ordered Ga0.75In0.25N in P3m1; LDA (VWN); calculated minimum direct band gap: 0.736 eV; vs expt.: Ga0.75In0.25N (alloy, wurtzite, P63mc): band gap = 2.71 eV (film, spectroscopic ellipsometry)
As2 In3 P1 in P3m1; PET-MAD-S 1.6+D3(BJ) (machine-learned potential); ΔH_f: -0.4 eV atom⁻¹
NaGe2 (sodium germanide) in P-3m1; WC; C13: 15.42 GPa; C33: 34.43 GPa; C44: 9.24 GPa; Voigt-Reuss-Hill Poisson ratio ν_VRH: 0.285; polycrystalline longitudinal elastic wave velocity v_l: 3.699 km/s; transverse wave speed c_T in a polycrystalline solid: 2.027 km/s
GaAlN2 in P3m1, -1.5% uniaxial strain along [1-100]; MACE-MPA-0 (machine-learned potential); cell volume per atom: 11 Å3/atom
CdInGaSe4 (cadmium indium gallium selenide) in P222; r²SCAN; unit cell dimension a: 5.509 Å; unit-cell parameter b: 5.833 Å; length of lattice vector c: 6.040 Å; density ρ: 5.243 g/cm3; nearest-neighbor distance averaged over all atoms: 2.490 Å
intermetallic DyY in P-6m2, +0.8% uniaxial deformation along [0001]; LDA; ⟨ε_⊥⟩: -0.168 %
Ti2RuAl3 in I-4m2, -1.2% biaxial strain in the (001) plane; PBEsol; relative change in the (001) interplanar spacing: 1.183 %
LaFe5 in P6/mmm; PBEsol (remark: without LO-TO splitting); highest Γ-point phonon frequency: 298 cm^-1
ordered Y3Ga0.5Al0.5N4 in P3m1; PBEsol; density ρ: 5.002 g/cm3; nearest-neighbor distance averaged over all atoms: 2.045 Å; unit cell dimension a: 7.549 Å; length of lattice vector c: 4.993 Å; average distance from the Y site to its 4 nearest neighbors: 2.279 Å
hexagonal InN; GFN1-xTB (tight binding); cell volume per atom: 17 Å3/atom; vs expt.: volume = 15.39 Å³/atom (diffraction)
Ge2 Sb1 Sc1 Te5 in P3m1, at a pressure of 2 GPa; HSE06 (remark: doubtful: the step to a band edge, which was taken from another method's bands, may not hold here); calculated bandgap energy: 0.5 eV
intermetallic CoFe in Pm-3m, -2% uniaxial deformation along [111]; rSCAN; calculated bandgap energy: 0.0 eV; vs expt.: unstrained CoFe (phase not stated): band gap = 0 eV (metallic, no gap)